Calculated properties

We ran r²SCAN on Y2CuO2 (I4/mmm) and found that its energy of formation is -2.5 eV per atom.

We ran r²SCAN on trigonal ordered Hf0.5Zr0.5Se1.5Te0.5 (P3m1) (remark: doubtful: it includes the strain energy of another functional's geometry) and found that its energy of formation is -1.4 eV per atom.

We ran r2SCAN+D3(BJ)-ATM on tetragonal rubidium thallium tantalum selenide (Rb2TlTaSe4) (I-42m) and found that its theoretical smallest direct gap is 2.570 eV.

We ran GGA-PBEsol on PbHg4Se4Te (I-4m2) (on the lattice of CdHg4Se4Te) (remark: doubtful: the gap is so narrow that the bands may be crossed or inverted) and found that its theoretical smallest direct gap is 0.020 eV.

When tetragonal Nb-W-Al compound Nb3W2Al (P4/mmm) (in the V3W2Al lattice) is calculated with r²SCAN, the resistivity from phonons at 300 K (in the basal plane) is 17.86 μΩ cm, the resistivity from phonons at 300 K (along c) is 18.31 μΩ cm, the electron-phonon coupling constant λ is 0.387 and the electrons' mean free path at 300 K is 7.440 nm.

We ran GGA-PBEsol on rhombohedral Ni-Ag-Au-In compound Ni3Ag2AuIn6 (R-3) and found that its energy of formation is -0.1 eV per atom.

When tetragonal GaOSe2Y (P4/nmm) is calculated with GGA-PBEsol, the energy of formation is -1.8 eV per atom.

We ran OFR2 on monoclinic vanadium molybdenum sulfide (VMo2S4) (C2/m) (remark: not the ground state; doubtful: it includes the strain energy of another functional's geometry) and found that its energy of formation is -0.9 eV per atom.

We ran GGA-PBEsol on YScGe2 (Amm2) and found that its density of states within about 0.2 eV of the Fermi level is 0.510 states/eV per atom, its mean Fermi velocity is 4.458 10⁵ m/s, its shear modulus (Hill average) is 59.02 GPa, its Young's modulus (Hill average) is 145.8 GPa, its Drude plasma energy (mean over directions) is 3.745 eV and its resistivity times mean free path, ρλ (mean over directions) is 16.88 10⁻¹⁶ Ω m².

When hexagonal ordered Zr2BTe0.5Se0.5 (P-6m2) is calculated with r²SCAN, the volume is 18 Å³ per atom.

When tetragonal Rh-Cd-In compound Rh2CdIn (P4/mmm) is calculated with r²SCAN, the lowest optical phonon at the zone centre (negative if imaginary) is 130.9 cm⁻¹.

We ran HSE on orthorhombic barium vanadium nitride (BaVN3) (Cmcm) and found that its volume is 15 Å³ per atom.

When triclinic nickel niobium vanadium oxide (NiNbVO6) (P1) is calculated with GGA-PBEsol (remark: doubtful), the hole mass (harmonic mean over directions) is 1.587 m_e.

We ran HSE06+D3(BJ) on rhombohedral indium monotelluride (R3m) and found that its theoretical band gap is 1.0 eV. Measurements on InTe (tetragonal TlSe-type, I4/mcm) find a band gap of 0.4 eV (77 K, scanning tunnelling spectroscopy).

We ran PET-MAD-S 1.6 (machine-learned potential) on hexagonal Ir-Zn compound IrZn2 (P-62m) and found that its shear modulus (Hill average) is 29.65 GPa, its Young's modulus (Hill average) is 83.41 GPa, its elastic constant C11 is 229.9 GPa, its elastic constant C12 is 160.2 GPa, its elastic constant C13 is 101.3 GPa and its elastic constant C33 is 184.4 GPa.

We ran GGA-PBEsol on cubic Zr-Au-Cu compound ZrAuCu4 (F-43m) (+1.6% biaxial strain parallel to (111), zero out-of-plane strain) and found that its lowest optical phonon at the zone centre (negative if imaginary) is 96.25 cm⁻¹.